Calculated properties

orthorhombic CoCuTiW [Pmmm], +1% [001] uniaxial strain by DFT-HSE06 -> volume 13.2 Å³/atom
Au2BrI [P-421m] by DFT (LDA) -> volume 27.4 Å³/atom
orthorhombic Al₇Ru [Pmmm] by HSE12s -> volume 15.2 Å³/atom
tetragonal BNi₂ [I4/mcm], at a pressure of 3 GPa by PET-MAD-S 1.6 (machine-learned potential) -> volume 8.5 Å³/atom; vs lab value: BNi2 (I4/mcm) at ambient pressure: volume 8.82 Å³/atom (diffraction)
hexagonal AlHf₄N₂Zn [P6̄m2] by DFT-r2SCAN -> volume 15.6 Å³/atom
monoclinic Ge₂S₂SeSn [Cm] by DFT-PBEsol -> volume 21.6 Å³/atom
La3P2Se [C2/m] by HSEsol+SOC -> volume 27.0 Å³/atom
Rb2K2SeS [Pmn21] by PET-OMat-S (machine-learned potential) -> volume 35.5 Å³/atom
LaScZn4 [P6/mmm] by DFT (LDA) -> volume 18.9 Å³/atom
monoclinic O₅SeSrZn [C2/c] by DFT-HSE06 -> volume 12.3 Å³/atom
tetragonal BW₂ [I4/mcm], (110) plane strained biaxially by +0.75% by DFT-PBEsol -> volume 12.2 Å³/atom; vs lab value: unstrained BW2 (I4/mcm): volume 12.26 Å³/atom (diffraction)
orthorhombic ordered Mg₃In₀.₅Al₀.₅ [Amm2] by DFT (LDA) -> volume 20.8 Å³/atom
tetragonal MnOsSi₄ [P4/mmm] by DFT-PBEsol -> volume 13.6 Å³/atom
cubic AgLa₅S₈ [F4̄3m] by DFT-r2SCAN -> volume 30.4 Å³/atom
monoclinic O₅Sr₂W [C2/c] by DFT-r2SCAN -> volume 14.6 Å³/atom
monoclinic AgAsAuBa₂P [Cm] by PET-OMat-S (machine-learned potential) -> volume 27.5 Å³/atom
orthorhombic IrNiRhZr [Pmmm] by DFT-PBEsol -> volume 14.3 Å³/atom
tetragonal AsO₂Sc₂ [I4/mmm] by DFT-r2SCAN -> volume 15.2 Å³/atom
LaNiPdAs2 [I-4m2], +0.5% biaxial strain in the (110) plane by rMS-RPBEl -> volume 18.4 Å³/atom
tetragonal CaLa₂Zn₃ [P4/mmm] by HISS -> volume 26.8 Å³/atom
tetragonal ordered LiGa₀.₅Al₀.₅Se₂ [I4̄2m] by DFT-r2SCAN -> volume 22.9 Å³/atom
LaAg2Au2 [Immm] by DFT-PBEsol -> volume 20.9 Å³/atom
rhombohedral ordered Cd₀.₅Hg₀.₅S₀.₅Te₀.₅ [R3m] by MACE-MPA-0 (machine-learned potential) -> volume 31.7 Å³/atom
tetragonal As₄BGa₃ [P4̄m2] by DFT-PBEsol -> volume 20.2 Å³/atom
trigonal ordered Mg₀.₅Hg₀.₂₅Zn₀.₂₅S [P3m1] by DFT-r2SCAN -> volume 22.7 Å³/atom
GaScGe2O7 [C2] by DFT-r2SCAN -> volume 11.7 Å³/atom
Mg3BeSe4 [P-43m] by DFT-PBEsol -> volume 23.6 Å³/atom
orthorhombic ordered Mg₀.₂₅Zn₀.₇₅S₀.₅Te₀.₅ [Amm2] by DFT-HSE06 -> volume 25.0 Å³/atom
cubic BiIn₄Sb₃ [P4̄3m] by DFT-HSE06 -> volume 35.9 Å³/atom
V3Mo2 [R-3m], -1.5% uniaxial strain along [0001] by r²SCAN+SOC -> volume 14.1 Å³/atom
tetragonal AlCaGa₂Zn [I4̄m2], (001) plane strained biaxially by +3% by r²SCAN+SOC -> volume 20.0 Å³/atom
cubic AgMg₂Pt [Fm3̄m] by DFT-PBEsol -> volume 16.4 Å³/atom